| Compound | Symmetry | measured | Theory | Result |
|---|---|---|---|---|
| BiFeO3 | R-3c | BiFeO3 (R3c): volume = 12.40 Å³/atom (10 K, diffraction) | r2SCAN+U | volume per atom 12 A^3/atom |
| LaYCuSi3 | Fmmm | - | DFT (r2SCAN) | width of the hyperbolic region 0.00 eV; mean interband ε″ (800–2500 nm) 19 |
| HfMnIn5 | P4/mmm | - | DFT (r2SCAN) | net spin moment 0.0 Bohr magnetons per atom |
| orthorhombic Cs<sub>4</sub>H<sub>2</sub>BrF | Imma, orthorhombic | - | r2SCAN+rVV10 | electron DOS effective mass 1.4 m0; conduction-band effective DOS at 300 K 4.3e+19 cm^-3; energy separation between the two lowest conduction bands 0.09 eV; hole effective mass 14 m0; hole DOS effective mass 12 m0; 300 K effective density of valence-band states N<sub>V</sub> 1.1e+21 cm^-3 |
| monoclinic TiV<sub>5</sub>C<sub>6</sub> | C2/m, monoclinic | - | DFT (r2SCAN) | avg. Bader charge (Ti) 1.76 e; avg. Bader charge (V) 1.62 e; avg. Bader charge (C) -1.64 e |
| monoclinic NaCaB<sub>5</sub>O<sub>9</sub> | P2<sub>1</sub>/c, monoclinic | - | DFT (r2SCAN) | absolute value of the nuclear quadrupole coupling constant of calcium 3.42 MHz; highest pure quadrupole resonance frequency of calcium 0.729 MHz |
| tetragonal Hf<sub>4</sub>IrAg | P4/mmm, tetragonal | - | DFT (r2SCAN) | plasma frequency 3.48 eV; r.m.s. Fermi speed 4.09 ×10⁵ m/s; λ × ρ<sub>0</sub> 17.8 ×10⁻¹⁶ Ω m²; minimum plasma frequency 2.16 eV; largest principal plasma frequency 3.98 eV; ρλ product along the best axis 13.6 ×10⁻¹⁶ Ω m² |
| cubic CsPbBO<sub>3</sub> | P2<sub>1</sub>3, cubic | - | DFT (r2SCAN) | formation enthalpy -2.0 eV per atom |